DFT results

crystal, symmetry, case, theory, remark, result, experiment
B1 Ni6 Sc2, "Fm-3m, No. 225", "+2.4% [110] uniaxial strain, lateral dimensions fixed", r2SCAN, -, average DOS within approximately ±0.2 eV of the Fermi level 0.650 states/eV per atom; strain energy 3.325 meV atom⁻¹; uniaxial stress σ (positive in tension) 4.177 GPa, -
FeNbO3, R-3, -, r2SCAN, -, enthalpy of formation -2.18 eV per atom, -
Zr2SOH2Br2, Pm, -, LDA, -, conduction-band effective mass 1.50 m_e, -
Ni4 Pd5, "Immm, No. 71", -2% uniaxial strain parallel to [100], PBEsol+DMFT, -, largest long-lived d-shell local moment in the paramagnetic state 0.699 Bohr magnetons; largest unscreened (instantaneous) d-shell local moment 1.057 Bohr magnetons; mass enhancement factor 2.592, -
1T-SnSe2, P-3m1, "+1.5% biaxial strain in the (10-10) plane, other dimensions held", r2SCAN+rVV10, -, conduction-band effective mass 0.35 m_e, "unstrained SnSe2 (trigonal, P-3m1): electron mass 2.9 m_e (density-of-states)"
CuPN2, I-42d, +0.8% biaxial strain in the (100) plane, PBEsol, doubtful, hole conductivity effective mass (directional harmonic mean) 1.740 m_e, -
Au3 Na1 Te4 Zr1, "P-42m, No. 111", "-3.6% equibiaxial strain in (100), other strain components zero", r2SCAN, -, strain energy 27.46 meV atom⁻¹; average in-plane stress (σ_xx + σ_yy)/2 (tensile > 0) -4.412 GPa, -
Nb3 Se1 Te1, "Cmcm, No. 63", -, r2SCAN+rVV10, doubtful, average DOS within approximately ±0.2 eV of the Fermi level 0.464 states/eV per atom, -
HfSnPt2S8, P2/m, +1% biaxial strain in the (001) plane, r2SCAN, -, average DOS within approximately ±0.4 eV of the Fermi level 0.181 states/eV per atom, -
I1 La2 O4 Yb1, "P4/mmm, No. 123", -, PBEsol, -, G_Hill 28.10 GPa; Young's modulus (Voigt–Reuss–Hill average) 72.20 GPa; C11 139.8 GPa; C12 47.49 GPa; C13 27.45 GPa; C33 63.72 GPa, -
Heusler TiCo2Al, Fm-3m, -, r2SCAN-L, -, calculated E_gap 0.00 eV, -
Mn1 Sc4 Se8 Zn1, "F-43m, No. 216", -, PBEsol+U, doubtful: the gap is so narrow that the bands may be inverted, hole conductivity effective mass (directional harmonic mean) 0.283 m_e, -
Pt3 S4, "C2/m, No. 12", -, HSE06, -, average DOS within approximately ±0.2 eV of the Fermi level 0.312 states/eV per atom, -
UIr3B2, P6/mmm, +1% uniaxial strain along [0001], PBEsol, -, net magnetization 0.31 Bohr magnetons per atom, -
Sr2TeSeS2, Pm, -, MS-PBEl, -, calculated E_gap 0.00 eV, -
FeTeSe, P2/m, -, r2SCAN, -, enthalpy of formation -0.12 eV per atom, -
Ir1 Pb2, "Fm-3m, No. 225", -, rev-vdW-DF2, -, average DOS within approximately ±0.2 eV of the Fermi level 0.407 states/eV per atom; Fermi velocity averaged over the Fermi surface 7.525 10⁵ m/s, -
Co1 Ni1 Sn1, "P-62m, No. 189", -, r2SCAN, -, average DOS within approximately ±0.2 eV of the Fermi level 0.956 states/eV per atom, -
rock-salt InAs, -, -, HSE06, -, volume 22.8 Å3/atom, InAs (F-43m): volume 27.79 Å³/atom (diffraction)
Ag1 Ta1, "P4/mmm, No. 123", -, HLE17, -, calculated E_gap 0.00 eV, -
O5 Pd1 S2, "C2/c, No. 15", "+2.4% equibiaxial strain in (010), other strain components zero", r2SCAN+rVV10, -, strain energy 0.943 meV atom⁻¹; average in-plane stress (σ_xx + σ_yy)/2 (tensile > 0) 0.881 GPa, -
CuAgSc2S3Te, Cm, -, r2SCAN, -, volume 24.4 Å3/atom, -
Ca2 Cl1 N1, "R-3m, No. 166", +1.5% [1-100]/[11-20] shear strain, TPSS, doubtful, hole conductivity effective mass (directional harmonic mean) 2.364 m_e, -
F6 Ir1 Na2, "P-31m, No. 162", at 2.5 GPa, SOGGA, -, net magnetization 0.11 Bohr magnetons per atom, -